DFT results

bismuth iridium telluride (BiIrTe) (No. 31)
functional: PBEsol
energy of formation: -0.22 eV per atom

magnesium gold oxide (MgAu<sub>2</sub>O<sub>4</sub>) (No. 10)
functional: r2SCAN
energy of formation: -0.84 eV per atom

BiClF<sub>2</sub> (No. 164)
functional: r²SCAN+rVV10
energy of formation: -2.11 eV per atom

yttrium indium telluride (YInTe<sub>3</sub>) (No. 156)
functional: optB86b-vdW
energy of formation: -0.83 eV per atom

Heusler Ni2MnSn (Fm-3m)
functional: r2SCAN
energy of formation: -0.24 eV per atom
experimental value: formation enthalpy = -118.8 kJ/mol, or -0.3078 eV/atom (298 K, direct reaction calorimetry)

magnesium indium nitride (Mg<sub>3</sub>In<sub>2</sub>N) (No. 164)
functional: r2SCAN
energy of formation: -0.38 eV per atom

V2ReAl2Si4 (C222)
functional: r2SCAN
energy of formation: -0.42 eV per atom

sodium strontium phosphide (NaSrP) (No. 62)
functional: r2SCAN
energy of formation: -0.98 eV per atom

barium platinum sulfide (Ba<sub>2</sub>PtS<sub>3</sub>) (No. 71)
functional: r²SCAN+rVV10
energy of formation: -1.72 eV per atom

BaHBr (P4/nmm)
functional: r2SCAN
energy of formation: -1.67 eV per atom

Sc<sub>2</sub>NiPd intermetallic (No. 225)
functional: r2SCAN
energy of formation: -0.67 eV per atom

double perovskite Sr₂MgUO₆
functional: r2SCAN
energy of formation: -3.31 eV per atom

PdTh2Te6 (C2/m)
functional: r²SCAN+rVV10
energy of formation: -0.96 eV per atom

O-Ti<sub>2</sub>NbAl
functional: r²SCAN+rVV10
energy of formation: -0.30 eV per atom

silver mercury vanadium oxide (AgHgVO<sub>4</sub>) (No. 5)
functional: r²SCAN+rVV10
energy of formation: -1.45 eV per atom

calcium yttrium phosphide (Ca<sub>3</sub>Y<sub>5</sub>P<sub>4</sub>) (No. 160)
functional: r2SCAN
energy of formation: -1.18 eV per atom

sodium thallium barium telluride (NaTlBa<sub>2</sub>Te<sub>4</sub>) (No. 121)
functional: r2SCAN
energy of formation: -1.30 eV per atom

NaMg3SiAs (P4/nmm)
functional: HSE06
energy of formation: -0.46 eV per atom

Pd<sub>2</sub>OCl<sub>2</sub> (palladium(II) oxychloride) (No. 141)
functional: r2SCAN
energy of formation: -0.61 eV per atom

YO(OH) (P21/m)
functional: r²SCAN+D4
energy of formation: -2.91 eV per atom

calcium gallium silicide (Ca<sub>4</sub>Ga<sub>3</sub>Si<sub>5</sub>) (No. 187)
functional: r2SCAN
energy of formation: -0.48 eV per atom

magnesium mercury fluoride (MgHg<sub>2</sub>F<sub>4</sub>) (No. 107)
functional: r²SCAN+rVV10
energy of formation: -2.28 eV per atom

Na3PO4 (Cmcm)
functional: r²SCAN+rVV10
energy of formation: -2.37 eV per atom
experimental value: Na3PO4 (P-421c): formation enthalpy = -452.4 kcal/mol

Y<sub>3</sub>Al<sub>2</sub> intermetallic (No. 127)
functional: PBEsol
energy of formation: -0.33 eV per atom
experimental value: Y3Al2 (P42/mnm): formation enthalpy = -234.4 kJ/mol (Calvet calorimetry)